Mo2W6Nb3 [C2/m] by r²SCAN → theoretical density 14.56 g cm⁻³, average nearest-neighbour interatomic distance 2.752 angstrom, a-axis length 28.80 angstrom, unit-cell parameter b 4.515 angstrom, unit-cell edge length c 2.767 angstrom, lattice parameter β (conventional cell) 93.72 °
CuAgHgSiSe2Te2 [C2] by HSE06 → theoretical density 6.229 g cm⁻³, average nearest-neighbour interatomic distance 2.476 angstrom, a-axis length 8.546 angstrom, unit-cell parameter b 11.72 angstrom, unit-cell edge length c 6.043 angstrom, lattice parameter β (conventional cell) 134.3 °
C5H4N2O3Te2 [P-1] by r²SCAN+D3(BJ) → theoretical density 2.992 g cm⁻³, average nearest-neighbour interatomic distance 1.274 angstrom, a-axis length 6.295 angstrom, unit-cell parameter b 8.158 angstrom, unit-cell edge length c 9.908 angstrom, ⟨d⟩ from the Te site to its 2 NNs 2.126 angstrom
NaLi3Nb4O12 [Im-3m] by HSE06 → theoretical density 4.199 g cm⁻³, average nearest-neighbour interatomic distance 2.120 angstrom, a-axis length 7.832 angstrom, ⟨d⟩ from the Li site to its 12 NNs 2.768 angstrom
CrOF2 [C2/c] by r²SCAN → theoretical density 3.898 g cm⁻³, average nearest-neighbour interatomic distance 1.847 angstrom, a-axis length 8.352 angstrom, unit-cell parameter b 5.025 angstrom, unit-cell edge length c 5.212 angstrom, lattice parameter β (conventional cell) 124.3 °
VMo2NbS8 [P2/m] by r²SCAN → theoretical density 4.632 g cm⁻³, average nearest-neighbour interatomic distance 2.381 angstrom, a-axis length 6.039 angstrom, unit-cell parameter b 3.245 angstrom, unit-cell edge length c 10.84 angstrom, lattice parameter β (conventional cell) 90.61 °
GdSb2 [P4/nmm] by GGA-PBEsol → theoretical density 8.213 g cm⁻³, average nearest-neighbour interatomic distance 3.090 angstrom, a-axis length 4.219 angstrom, unit-cell edge length c 9.106 angstrom, ⟨d⟩ from the Gd site to its 9 NNs 3.193 angstrom
MoVBr6 [R-3] by HSE06 → theoretical density 4.895 g cm⁻³, average nearest-neighbour interatomic distance 2.563 angstrom, a-axis length 6.491 angstrom, unit-cell edge length c 17.46 angstrom, ⟨d⟩ from the Br site to its 2 NNs 2.581 angstrom
CoAgRu [P3m1] by GGA-PBEsol → theoretical density 10.90 g cm⁻³, average nearest-neighbour interatomic distance 2.600 angstrom, a-axis length 2.682 angstrom, unit-cell edge length c 13.10 angstrom, ⟨d⟩ from the Ag site to its 12 NNs 2.717 angstrom
Al4Cu2Ti [R-3m] by r²SCAN → theoretical density 4.502 g cm⁻³, average nearest-neighbour interatomic distance 2.505 angstrom, a-axis length 4.154 angstrom, unit-cell edge length c 20.95 angstrom, ⟨d⟩ from the Cu site to its 11 NNs 2.681 angstrom
Rh5CuCe2B2 [I4/mmm] by GGA-PBEsol → theoretical density 10.03 g cm⁻³, average nearest-neighbour interatomic distance 2.249 angstrom, a-axis length 5.921 angstrom, unit-cell edge length c 8.313 angstrom, ⟨d⟩ from the Cu site to its 2 NNs 2.027 angstrom
RhFeTiGe [F-43m] by GGA-PBEsol → theoretical density 8.930 g cm⁻³, average nearest-neighbour interatomic distance 2.564 angstrom, a-axis length 5.922 angstrom, ⟨d⟩ from the Ti site to its 8 NNs 2.564 angstrom
ZnAg2Hf2F14 [C2/m], at 5 GPa by r²SCAN → theoretical density 6.192 g cm⁻³, average nearest-neighbour interatomic distance 2.007 angstrom, min. F–1NN distance 1.978 angstrom, maximum distance from F to its first-shell neighbors 2.094 angstrom, relative change in volume ΔV/V0 -9.814 %
GeC [R3m] by HSE06 → theoretical density 5.928 g cm⁻³, average nearest-neighbour interatomic distance 1.974 angstrom, a-axis length 3.222 angstrom, unit-cell edge length c 229.4 angstrom, ⟨d⟩ from the Ge site to its 4 NNs 1.975 angstrom
Cu2NaSbS4 [I-42m] by r²SCAN → theoretical density 3.836 g cm⁻³, average nearest-neighbour interatomic distance 2.379 angstrom, a-axis length 5.804 angstrom, unit-cell edge length c 10.28 angstrom, ⟨d⟩ from the Na site to its 4 NNs 2.684 angstrom
HfTaV2O8 [C2/m] by r²SCAN → theoretical density 7.359 g cm⁻³, average nearest-neighbour interatomic distance 1.979 angstrom, a-axis length 9.257 angstrom, unit-cell parameter b 6.206 angstrom, unit-cell edge length c 4.630 angstrom, lattice parameter β (conventional cell) 90.06 °
YS [F-43m] by r²SCAN → theoretical density 3.521 g cm⁻³, average nearest-neighbour interatomic distance 2.646 angstrom, a-axis length 6.111 angstrom, shortest interatomic distance involving Y 2.646 angstrom; vs lab value: YS (Fm-3m): density 4.95 g/cm³
CuSrSb [P63/mmc] by r²SCAN → theoretical density 5.771 g cm⁻³, average nearest-neighbour interatomic distance 2.880 angstrom, a-axis length 4.514 angstrom, unit-cell edge length c 8.900 angstrom, ⟨d⟩ from the Sr site to its 12 NNs 3.427 angstrom; vs lab value: a = 4.52, c = 8.81 Å (single crystal, single-crystal X-ray photographs)
AlPt2Ti [P4/mmm] by r²SCAN → theoretical density 13.07 g cm⁻³, average nearest-neighbour interatomic distance 2.664 angstrom, a-axis length 2.863 angstrom, unit-cell edge length c 7.206 angstrom, ⟨d⟩ from the Pt site to its 13 NNs 2.805 angstrom
In11Nb5 [P4mm] by r²SCAN → theoretical density 8.725 g cm⁻³, average nearest-neighbour interatomic distance 2.962 angstrom, a-axis length 4.189 angstrom, unit-cell edge length c 18.74 angstrom, ⟨d⟩ from the Nb site to its 12 NNs 3.071 angstrom
Sn2HgCdCu4Se4Te4 [Amm2] by r²SCAN → theoretical density 6.173 g cm⁻³, average nearest-neighbour interatomic distance 2.531 angstrom, a-axis length 8.602 angstrom, unit-cell parameter b 8.568 angstrom, unit-cell edge length c 11.90 angstrom, ⟨d⟩ from the Cd site to its 4 NNs 2.758 angstrom
AlScZnSe2Te2 [C2] by r²SCAN → theoretical density 4.395 g cm⁻³, average nearest-neighbour interatomic distance 2.515 angstrom, a-axis length 8.063 angstrom, unit-cell parameter b 12.24 angstrom, unit-cell edge length c 5.811 angstrom, lattice parameter β (conventional cell) 133.5 °
Bi3ScSb2Se9 [P3m1] by HSE06+D3 → theoretical density 6.502 g cm⁻³, average nearest-neighbour interatomic distance 2.813 angstrom, a-axis length 4.043 angstrom, unit-cell edge length c 29.34 angstrom, mean distance between the Se site and its first-shell neighbors 2.890 angstrom
B13O2 [R-3m] by r²SCAN → theoretical density 2.588 g cm⁻³, average nearest-neighbour interatomic distance 1.644 angstrom, a-axis length 5.463 angstrom, unit-cell edge length c 12.85 angstrom, ⟨d⟩ from the O site to its 4 NNs 1.633 angstrom; vs lab value: a = 5.37, c = 12.31 Å (B4C type, rhombohedral, hexagonal axes; originally described as B7O)